Calculated properties

Compound; Space group; System; Functional; Mean atomic volume [A^3/atom]; experimental value
zircon-type scandium orthovanadate; I4_1/amd, No. 141; -; PET-OMAD-S+D3(BJ) (machine-learned potential); 11.4; volume 11.79 Å³/atom (296 K, diffraction)
Sr2Sn2Bi; Cmmm, No. 65; -; MACE-MPA-0 (machine-learned potential); 34.2; -
SrB2PbSe6; R-3, No. 148; -; BEEF-vdW; 30.0; -
Ta6Al7; R-3m, No. 166; -2% uniaxial deformation along [11-20]; DFT (PBEsol); 15.7; -
Ti4AlN3; P63/mmc; +1.2% biaxial strain in the (0001) plane; GFN1-xTB (tight binding); 10.4; unstrained Ti4AlN3 (P63/mmc): volume 11.33 Å³/atom (diffraction)
Ti9Mn3CN2; P-3m1, No. 164; -; MACE-MPA-0 (machine-learned potential); 13.8; -
KRb2Ag3BiSb; R3m, No. 160; -; DFT (PBEsol); 32.5; -
NbV2Si; Ama2, No. 40; -; r2SCAN meta-GGA; 14.1; -
TaHf2S2Se4; Cm, No. 8; -; rVV10; 23.7; -
Te2Se; R3m, No. 160; (0001) biaxial strain, ε = +1.2%; rev-vdW-DF2; 31.0; -
B2PAs; R3m, No. 160; (10-10) biaxial strain, ε = -2.4%; DFT (PBEsol); 12.1; -
SrZrTi2O7; C2, No. 5; -; optB88-vdW; 14.9; -
Pb7S5Se2; R-3m, No. 166; -; DFT (PBEsol); 26.4; -
Ge3Si2C; Cm, No. 8; under an applied pressure of 12 GPa; PET-OMAD-S (machine-learned potential); 15.8; -
InHOSe; P2_1/m, No. 11; -; r2SCAN meta-GGA; 17.1; -
C8H6Br4; P-1, No. 2; -; rVV10; 14.3; volume 14.70 Å³/atom (100 K, diffraction)